Simulation summary

* 6H-zinc sulfide (P63mc, No. 186), -4.5% biaxial strain in (0001), no Poisson relaxation: Stillinger-Weber (force field) energy relative to the unstrained cell 80.60 meV/atom, mean in-plane stress, positive in tension -20.25 GPa
* Rb3NbO8 (I-42m): DFT-PBE (remark: doubtful) hole mass (harmonic mean over directions) 4.607 m_e
* BiPN2Cl4 (Cm): HSE06@PBE calculated smallest direct gap 2.208 eV
* SnF2Br2 (Cmmm): r²SCAN+D3(BJ) longest distance from Sn to its first shell of neighbours 2.089 Å
* NbWS4 (niobium tungsten sulfide), nanosheet: DFT-PBEsol lattice constant a 3.231 Å, lattice constant b 5.611 Å, mean distance to the nearest neighbour 2.411 Å, height between the outermost atoms 3.131 Å, shortest distance from Nb to its first shell of neighbours 2.437 Å, longest distance from Nb to its first shell of neighbours 2.461 Å
* Ta2PtNiSi2 (tantalum platinum nickel silicide) (P21/m, No. 11): DFT-PBEsol energy of formation -0.77 eV per atom
* PbRuO3 (Pm-3m): DFT-PBE (remark: doubtful) net moment 0.31 μB per atom
* Pt2Ni2GeSi3 (Pm, No. 6): DFT-PBE shortest distance from Pt to its first shell of neighbours 2.377 Å, longest distance from Pt to its first shell of neighbours 2.919 Å
* niobium pentoxide (Pmm2, No. 25): DFT (LDA) hole mass (harmonic mean over directions) 1.932 m_e
* Co2InSb (cobalt indium antimonide) (Fm-3m, No. 225), under 4 GPa: DFT-r2SCAN net moment 0.47 μB per atom
* tetragonal barium titanate: DFT-PBEsol density 6.072 g/cm³, mean distance to the nearest neighbour 2.086 Å, lattice constant a 3.962 Å, lattice constant c 4.062 Å [experiment: density = 5.9 g/cm³, a = 3.992 Å (perovskite)]
* PbHfSi2O8 (Imm2, No. 44): DFT-PBEsol mean electron mass 0.28 electron masses
* ZrW2MoN4 (zirconium tungsten molybdenum nitride) (P3m1, No. 156), +2% [11-20] uniaxial strain: DFT-r2SCAN calculated band gap 0.00 eV
* silicon carbide (P63/mmc, No. 194): DFT-PBE (remark: doubtful: it includes the strain energy of another functional's geometry) energy relative to the P3m1 structure 784.6 meV/atom
* hexagonal GST, biaxial ε∥ = -1.6%, (0001) plane: DFT (LDA) (remark: without LO-TO splitting) top optical phonon 177 cm⁻¹ [experiment: unstrained Ge2Sb2Te5 (alloy, P-3m1): highest zone-centre phonon = 173.4 cm⁻¹ (Raman scattering at 633 nm)]
* L21 TaFe2Al: MACE-MPA-0 (machine-learned potential) bulk modulus 253 GPa